PET-OMat-S (machine-learned potential) gives HfTaRh2 intermetallic [P-1] a V/N of 17 Å³/atom.

HSE06 gives silicon(IV) oxide [Ibam] ((010) biaxial strain, ε = -2.4%) a theoretical minimum direct band gap of 7.812 eV. In experiments on unstrained SiO2 (P42/mnm), the optical gap is 8.75 eV (single crystal, 290 K, optical absorption threshold).

SOGGA predicts that NbWAl intermetallic [I4mm] (cell parameters taken from VWAl) has a (ρλ)_ab of 14.24 10⁻¹⁶ Ω m² and a ρ_0λ along c of 10.74 10⁻¹⁶ Ω m².

r²SCAN+rVV10 predicts that beryllium magnesium oxide (BeMg2O3) [Imm2] has a m_e* of 0.39 m0.

SCAN gives SrAg2GeP [I4mm] a density of states N(E) averaged over approximately E_F ± 0.2 eV of 0.204 states/eV per atom.

PBEsol predicts that lutetium scandium indium nitride (Lu2Sc2InN5) [R3m] has a Θ_D (elastic) of 560.1 K.

SevenNet-l3i5 (machine-learned potential) predicts that ytterbium bismuth telluride (Yb2BiTe) [R-3m] has an elastic modulus C44 of 17.96 GPa, a VRH Poisson's ratio of 0.371, a longitudinal acoustic velocity (polycrystalline average) of 2.275 km s⁻¹, a v_t (polycrystal) of 1.031 km s⁻¹ and a Θ_D (elastic) of 107.7 K.

mTASK gives calcium aluminum telluride (Ca3Al2Te6) [R3] a m_e* of 0.58 m0.

PBEsol gives vanadium boride (VB3) [C2/m] (remark: without LO-TO splitting) a highest Γ-point phonon frequency of 909 cm-1.

r²SCAN+D3(BJ)-ATM gives La2O5Se [Aem2] (pressurized to 4 GPa) an average ε_∞ of 3.855 and a n_∞ (orientational average) of 1.964.

SOGGA gives PdIn intermetallic [Pm-3m] (+2.25% strain applied along the [111] axis) a wavenumber of the lowest-lying optical phonon at the Brillouin zone centre (negative if imaginary) of 132.0 cm-1.

DD-RSH-CAM predicts that LiIBr2 [P63/mmc] has a theoretical bandgap energy of 2.5 eV.

HSE06 predicts that titanium gallium arsenide (TiGaAs) [P4/nmm] has a theoretical bandgap energy of 0.0 eV.

PBEsol gives Y2RuNi intermetallic [P4/mmm] (remark: doubtful) a mean carrier speed at the Fermi energy of 4.075 10⁵ m/s.

HSE06 gives CsZnScF6 [P312] (remark: doubtful: it includes the strain energy of another functional's geometry) a ΔE_f of -3.4 eV per atom.

optPBE-vdW predicts that scandium germanide (Sc2Ge) [P-3m1] has a ΔE_f of -0.3 eV per atom.

SCAN+rVV10 gives HS2Ta [R3m] a direction-averaged hole mass m_h (harmonic mean) of 0.834 m0.

PBEsol predicts that LaRhGa6 intermetallic [P4/mmm] has a wavenumber of the lowest-lying optical phonon at the Brillouin zone centre (negative if imaginary) of 62.15 cm-1, a phonon contribution to the basal-plane electrical resistivity at 300 K of 17.61 micro-ohm cm, a c-axis resistivity due to electron-phonon scattering at 300 K of 29.42 micro-ohm cm, an e-ph coupling constant of 0.442 and an electronic mean free path at T = 300 K of 7.932 nm.

PBEsol gives barium yttrium telluride (BaYTe2) [R-3m] an elastic modulus C13 of 39.49 GPa, an elastic modulus C33 of 72.25 GPa, an elastic modulus C44 of 42.83 GPa, an intraband plasma frequency ω_p (isotropic average) of 3.877 eV, an intraband plasma frequency ω_p (E ∥ ab) of 4.028 eV and a c-axis Drude plasma frequency of 3.556 eV.

r2SCAN predicts that cesium lanthanum indium iodide (CsLaIn2I6) [R3] ((0001) biaxial strain, ε = +1.6%) has a theoretical minimum direct band gap of 2.496 eV.

r2SCAN predicts that HfNiCu intermetallic [I4mm] has a ρ of 11.59 g cm⁻³, an average distance from each atom to its closest neighbor of 2.635 angstrom, a cell length a of 3.261 angstrom, a lattice constant c of 8.104 angstrom and an average distance from the Hf site to its 10 nearest neighbors of 2.682 angstrom.

r2SCAN predicts that Ca2Tl3Al intermetallic [Cm] has a ρ of 7.353 g cm⁻³, an average distance from each atom to its closest neighbor of 2.980 angstrom, a cell length a of 11.59 angstrom, a cell length b of 4.829 angstrom, a lattice constant c of 7.743 angstrom and a lattice parameter β (conventional cell) of 131.3 degrees.

MS-B86bl gives PdAuAgIn intermetallic [Pmmm] (cell parameters taken from PdAuCuIn) a density of states N(E) averaged over approximately E_F ± 0.2 eV of 0.353 states/eV per atom and a mean carrier speed at the Fermi energy of 8.023 10⁵ m/s.

HSE06 predicts that AsCu3Se4 [P-43m] (pressurized to 1.5 GPa) has a V/N of 21 Å³/atom.

r2SCAN gives beryllium monoxide [F-43m] a theoretical minimum direct band gap of 8.509 eV. Experimentally, BeO (P63mc) has a band gap of 10.6 eV.

r2SCAN predicts that Ti2N2Se [P-3m1] (on the lattice of Hf2N2Se) has a density of states N(E) averaged over approximately E_F ± 0.2 eV of 0.200 states/eV per atom.

r2SCAN gives SrRu2SiGe [I4mm] a ρ of 6.912 g cm⁻³, an average distance from each atom to its closest neighbor of 2.563 angstrom, a mean separation ⟨d⟩ between germanium and its 4 closest neighbors of 2.435 angstrom and a mean separation ⟨d⟩ between silicon and its 4 closest neighbors of 2.356 angstrom.

r2SCAN gives Cd2GeSe4 [I-4] a wavenumber of the lowest-lying optical phonon at the Brillouin zone centre (negative if imaginary) of 53.57 cm-1.

r2SCAN predicts that tantalum niobium vanadium nitride (Ta4NbVN6) [P-6] has a V/N of 11 Å³/atom.

r2SCAN gives CrIr3 [Pm-3m] (+3% uniaxial strain along [111], other dimensions held) a magnetization M of 0.3 μ_B/atom.

PET-OMAD-S (machine-learned potential) gives Pb2S2Se3Zn3 [R3m] a wavenumber of the lowest-lying optical phonon at the Brillouin zone centre (negative if imaginary) of -39.02 cm-1.

HSEsol predicts that TiRh intermetallic [Cmcm] (cell parameters taken from VRh) has a theoretical bandgap energy of 0.0 eV. Experimentally, unstrained TiRh (phase not stated) has a band gap of 0 eV (a metal, no gap).